Computed values

In3VO6 (space group Ibca) by r²SCAN+U -> volume per atom 12.4 Å3/atom
Ti2AlGe3 (space group Amm2) by r²SCAN+rVV10 -> volume per atom 15.7 Å3/atom
Ca3Al2N4 (space group C2/c) by r2SCAN -> volume per atom 13.2 Å3/atom [measured: volume = 13.42 Å³/atom (293 K, diffraction)]
MnFe5 (space group Amm2) by r2SCAN -> volume per atom 12.6 Å3/atom
CsLaS2 (space group R-3m) by r2SCAN -> volume per atom 32.9 Å3/atom
Sr3Nb2O8 (space group R-3m) by HSE06 -> volume per atom 15.8 Å3/atom
Hf3ZrC2 (space group R-3m) by r2SCAN -> volume per atom 16.6 Å3/atom
Li3F2 (space group R-3m) by r²SCAN+rVV10 -> volume per atom 10.2 Å3/atom
GaAlN2 (space group Pna21) by rev-vdW-DF2 -> volume per atom 11.1 Å3/atom
BaLa2O2 (space group P3m1) by r2SCAN -> volume per atom 24.2 Å3/atom
TlAg4Se3 (space group P4/mmm) by r²SCAN+rVV10 -> volume per atom 23.0 Å3/atom
Zr3GeO8 (space group I-42m) by r²SCANh -> volume per atom 10.9 Å3/atom [measured: volume = 10.91 Å³/atom (diffraction)]
CsCl-type SmRh by r2SCAN -> volume per atom 21.1 Å3/atom [measured: volume = 20.82 Å³/atom (diffraction)]
AgCdAlTe3 (space group Cm) by r²SCAN+rVV10 -> volume per atom 31.8 Å3/atom
Ga2Ti2O7 (space group C2/m) by r²SCAN+U -> volume per atom 12.0 Å3/atom
Pb2PtO4 (space group Pbam) by r2SCAN -> volume per atom 16.5 Å3/atom [measured: volume = 16.30 Å³/atom (diffraction)]
24R-silicon carbide by r²SCAN+rVV10 -> volume per atom 10.3 Å3/atom [measured: volume = 10.37 Å³/atom (24-layer polytype, diffraction)]
CaNiRuB2 (space group C2/c) by r2SCAN -> volume per atom 13.4 Å3/atom
copper germanium sulfide (space group Cmc21) by HSE06 -> volume per atom 18.7 Å3/atom
barium tetragermanate (space group P-6c2) by r2SCAN -> volume per atom 14.2 Å3/atom [measured: BaGe4O9 (P3): volume = 13.17 Å³/atom (diffraction)]
Sc8As4Se3 (space group C2/m) by r2SCAN -> volume per atom 21.3 Å3/atom
NaCl-type lead telluride by LAK -> volume per atom 37.8 Å3/atom [measured: volume = 33.60 Å³/atom (diffraction)]
ScCrSbO6 (space group Cc) by r²SCAN+U -> volume per atom 11.2 Å3/atom
Zr8C4N (space group R-3m) by r2SCAN -> volume per atom 15.8 Å3/atom
K2ZnH4 (space group Pnma) by r2SCAN -> volume per atom 16.2 Å3/atom
Pd13Te2 (space group C2/m) by r2SCAN -> volume per atom 15.7 Å3/atom
Ta2Ir6B (space group Fm-3m) by r2SCAN -> volume per atom 14.1 Å3/atom
Al3Si (space group Pm-3m) by r²SCAN+rVV10 -> volume per atom 15.3 Å3/atom
Sr3ZnGa (space group Cmcm) by r²SCAN+rVV10 -> volume per atom 33.5 Å3/atom
YInN2 (space group Pna21) by r2SCAN -> volume per atom 16.7 Å3/atom
BaSr2Y2Cu2PtO10 (space group Cm) by r²SCAN+U -> volume per atom 13.8 Å3/atom
K2PtAs (space group Cmcm) by r2SCAN -> volume per atom 27.2 Å3/atom